Calculated properties

Formula	Space group	System	observed	Method	Remark	Mean atomic volume [A^3/atom]
Ge1 Li8	I4/mmm, No. 139	-	-	DFT (r2SCAN)	-	18.1
Au2 Sb1 Sn1	R$\bar{3}$m, No. 166	-	-	PET-OMAD-S (machine-learned potential)	-	22.5
Se5 Sn4 Te3 Zn4	Cmm2, No. 35	-	-	rev-vdW-DF2	-	28.4
Cr1 Cu2 Pd1	Fm$\bar{3}$m, No. 225	-	-	DFT-PBEsol	not the ground state	13.0
ordered AlP$_{0.25}$As$_{0.75}$	Amm2, No. 38	-	-	GFN1-xTB (tight binding)	-	21.5
Mg2BO3F	R-3c	-	Mg2BO3F (Pnma): volume 9.69 Å³/atom (diffraction)	DFT (r2SCAN)	-	15.8
Nb3Cr3C2N4	P3m1	-	-	DFT (r2SCAN)	-	10.0
Co4 N1	Pm$\bar{3}$m, No. 221	under an applied pressure of 4 GPa	-	DFT-PBEsol	-	9.7
Al1 Hf2 Nb1 O8	I$\bar{4}$m2, No. 119	-	-	DFT (r2SCAN)	-	12.0
Mn1 Rh1 Zr2	Cmmm, No. 65	-	-	DFT-PBEsol	-	16.3
ordered ScSe$_{0.2}$S$_{0.8}$	Immm, No. 71	-	-	DFT (LDA)	-	17.0
Bi1 Ge1 Se2 Y4	Imma, No. 74	Imma site ordering, fraction of unlike pairs = 62%	-	DFT (r2SCAN)	-	26.6
ordered Hf$_{1.5}$Zr$_{0.5}$C	R$\bar{3}$m, No. 166	-	-	PET-MAD-S 1.6 (machine-learned potential)	-	16.7
Cr1 Mn1 O8 Sb2	Cmmm, No. 65	-	-	DFT (r2SCAN)	-	11.0
Al1 Ga2 N2 P1	P6$_{3}$mc, No. 186	-	-	r²SCAN+rVV10	-	13.9
Mn1 Ni4 Pt1 Ru2	P4/mmm, No. 123	-	-	DFT (r2SCAN)	doubtful	12.7
As2 Pt1 Rb4	R$\bar{3}$m, No. 166	under an applied pressure of 3 GPa	-	DFT-PBEsol	-	33.8
Ca2 O6 Ti1 Zr1	P4/mmm, No. 123	-	-	AM05+U	-	12.8
TlPbI3	Cmcm	+1.2% biaxial strain in the (001) plane	unstrained TlPbI3 (Cmcm): volume 40.81 Å³/atom (diffraction)	DFT (r2SCAN)	-	42.9
Co6 Si5 Ti1	Cmmm, No. 65	under an applied pressure of 3 GPa	-	PET-OMat-S (machine-learned potential)	-	11.0
Ge3AsO4F3	R3	-	-	DFT-PBEsol	-	17.3
BaCdAsF	P4/nmm	-	-	DFT (r2SCAN)	-	23.5
LiNbSe3	R-3	-	-	DFT-PBEsol	-	21.4
Al4 Rh1 Sc1 Sn1	P4/mmm, No. 123	under biaxial strain of +1% in the (100) plane	-	SevenNet-l3i5 (machine-learned potential)	-	18.4
Rh8 Ru1	I4/mmm, No. 139	under biaxial strain of +2% in the (001) plane	-	GFN1-xTB (tight binding)	-	14.5
CaSeO4	I41/a	-	-	PET-MAD-S 1.6 (machine-learned potential)	-	12.4
Pd2 Ta5	I4/mmm, No. 139	uniaxially strained by +1.2% along [100]	-	EAM (force field)	-	17.6
Nb1 S2	R$\bar{3}$m, No. 166	-	-	r²SCAN+D3(BJ)	-	19.8
Cd1 Se1	R$\bar{3}$m, No. 166	-	Cd1 Se1 (P63mc): volume 28.05 Å³/atom (diffraction)	PBEsol+D3	-	25.1
K2 Li4 O6 U1	P$\bar{3}$m1, No. 164	-	volume 13.64 Å³/atom (diffraction)	DFT (r2SCAN)	-	13.6
As2 Cr1	Pnn2, No. 34	under an applied pressure of 10 GPa	-	DFT-PBEsol	-	15.6
vacancy-ordered double perovskite PtCs₂Cl₆	#225	-0.8% uniaxial strain along [110]	unstrained PtCs2Cl6 (Fm-3m): volume 29.35 Å³/atom (diffraction)	WC	-	28.7